First-principles data

Q: What does PBE0@PBE give for an ultrathin sheet of Sb2Se3 (two stacked monolayers, same orientation, selenium above deeper-lying selenium) (remark: doubtful: the step to a band edge, which was taken from another method's bands, may not hold here)?
A: The E_vac − E_CBM is 4.6 eV.

Task: estimate the DFT (PBE) result for zinc manganese selenide (ZnMnSe2) [P3m1].
Answer: density ρ 4.654 g/cm3, mean distance to the closest neighbouring atom 2.514 angstrom, a 4.117 angstrom, lattice constant c 13.53 angstrom and average bond length from Se to its 4 closest atoms 2.527 angstrom
Experiment gives Zn0.5Mn0.5Se (alloy, wurtzite, P63mc) a density of 4.7869 g/cm³ (X-ray density, X-ray diffraction).

Task: estimate the PBE+D3(BJ) result for an ultrathin sheet of WSSe (bilayer, 0° twist, S at the hollow site) (remark: doubtful).
Answer: E_vac − E_CBM 3.3 eV

Q: What does r2SCAN+rVV10 give for an ultrathin sheet of BP (bilayer, 0° twist, B at the hollow site)?
A: The interlayer binding energy of the bilayer is 0.256 J/m².

Task: estimate the DFT (PBEsol) result for rutile HfO2.
Answer: static relative permittivity 26
As measured, HfO2 (phase not stated) has a static permittivity of 24.

Task: estimate the r2SCAN+D3(BJ) result for an ultrathin sheet of Bi2SeTe2 (2L, θ = 180°, Te atop Te) (remark: doubtful).
Answer: E_vac − E_CBM 5.1 eV

Task: estimate the DFT (LDA) result for an ultrathin sheet of VSSe (bilayer, parallel stacking, Se over S).
Answer: net magnetic moment μ 0.0 Bohr magnetons per atom

Q: What does PBE+D3(BJ) give for an ultrathin sheet of InGaSeTe?
A: The a is 4.038 angstrom, the mean distance to the closest neighbouring atom is 2.639 angstrom and the z_max − z_min of the atomic positions is 5.248 angstrom.

Task: estimate the HSE06@PBE result for an ultrathin sheet of WSeTe (bilayer, one layer rotated by 180°, Te directly above Se) (remark: doubtful).
Answer: IP 5.5 eV

Q: What does DFT (PBEsol) give for Cd4TeSSe2 [P3m1] (1:1 superlattice) (remark: doubtful)?
A: The Voigt–Reuss–Hill shear modulus is 11.45 GPa, the polycrystalline Young's modulus (Hill) is 31.91 GPa, the elastic stiffness coefficient c11 is 64.92 GPa, the elastic stiffness coefficient c12 is 47.30 GPa, the elastic stiffness coefficient c13 is 37.10 GPa and the elastic stiffness coefficient c33 is 76.38 GPa.

Task: estimate the PET-MAD-S 1.6 (machine-learned potential) result for LaYCF [R-3m] (2:2 superlattice).
Answer: incompressibility 73 GPa

Task: estimate the AM05 result for NbWCN [Pmm2] (remark: doubtful: it includes the strain energy of another functional's geometry).
Answer: heat of formation -0.7 eV/atom

Q: What does hybrid DFT (HSE06) give for an ultrathin sheet of molybdenum telluride (MoTe2)?
A: The calculated direct band gap is 1.646 eV.

Task: estimate the hybrid DFT (HSE06) result for a sheet of VTe2.
Answer: net magnetic moment μ 0.3 Bohr magnetons per atom

Task: estimate the DFT (r2SCAN) result for CsVBr3 [P63/mmc] (remark: not the ground state).
Answer: atomic volume 33 Å3/atom
Experiment gives it a volume of 31.36 Å³/atom (diffraction).

Task: estimate the DFT (PBE) result for scandium aluminum gallium nitride (Sc4AlGaN6) [P4/mmm] (1:1 superlattice) (remark: doubtful: it includes the strain energy of another functional's geometry).
Answer: heat of formation -1.4 eV/atom

Q: What does DFT (PBE) give for IrPtNi2GeSi3 [Pm] (2 + 2 superlattice)?
A: The electronic DOS in a window of about ±0.4 eV centered on the Fermi energy is 0.268 states/eV per atom.

Task: estimate the DFT (PBEsol) result for iron nickel platinum boride (Fe2NiPtB4) [Pm] (2:2 superlattice).
Answer: net magnetic moment μ 0.1 Bohr magnetons per atom

Q: What does DFT (PBEsol) give for an ultrathin sheet of SnBiSbTe4 (bilayer, parallel stacking, Te over Sb) (remark: doubtful)?
A: The E_vac − E_CBM is 4.4 eV.

Q: What does r2SCAN+D3(BJ) give for an ultrathin sheet of bismuth sulfide (Bi2S3)?
A: The IP is 6.6 eV.

Q: What does SevenNet-0 (machine-learned potential) give for In2Al2PNSb2 [P3m1] (1:1 superlattice)?
A: The heat of formation is -0.1 eV/atom.

Q: What does RPBE give for NiPtFe2 [P4/mmm] (2 + 2 superlattice) (remark: doubtful: it includes the strain energy of another functional's geometry)?
A: The heat of formation is -0.1 eV/atom.

Task: estimate the DFT (PBE) result for Sc2CdHgIn2C4 [P-4m2] (1:1 superlattice) (remark: doubtful: the gap is so narrow that the bands may be inverted).
Answer: average electron effective mass 0.21 m0

Task: estimate the SevenNet-l3i5 (machine-learned potential) result for Li2SrTaNbO7 [I4mm] (1:1 superlattice).
Answer: atomic volume 12 Å3/atom

Q: What does DFT (PBEsol) give for 4H-ZnSe [P6_3mc]?
A: The average electron effective mass is 0.09 m0.
In the lab, ZnSe (F-43m) shows an electron mass of 0.141 m_e (cyclotron mass at 117 meV photon energy, cyclotron resonance).

Q: What does SevenNet-l3i5+D3(BJ) (machine-learned potential) give for Hf2SnSiO8 [P-1] (1:1 superlattice)?
A: The incompressibility is 213 GPa.

Q: What does DFT (PBE) give for tantalum niobium nitride (TaNbN2) [Pmma]?
A: The heat of formation is -1.1 eV/atom.

Task: estimate the DFT (PBEsol) result for cubic BaSnO3 [Pm-3m].
Answer: heat of formation -2.3 eV/atom

Task: estimate the DFT (PBE) result for Hg2SeS [P3m1].
Answer: atomic volume 29 Å3/atom

Q: What does hybrid DFT (HSE06) give for an ultrathin sheet of BiSbTe3 (2L, θ = 180°, Te atop Te)?
A: The calculated direct band gap is 1.137 eV.

Q: What does MACE-MPA-0 (machine-learned potential) give for Ti2Pt2SiGe [P-4m2] (2:2 superlattice)?
A: The atomic volume is 18 Å3/atom.

Q: What does DFT (LDA) give for Mo2S2TeSe [R3m] (1:1 superlattice)?
A: The elastic stiffness coefficient c33 is 59.65 GPa, the elastic stiffness coefficient c44 is 19.91 GPa and the ν_H is 0.232.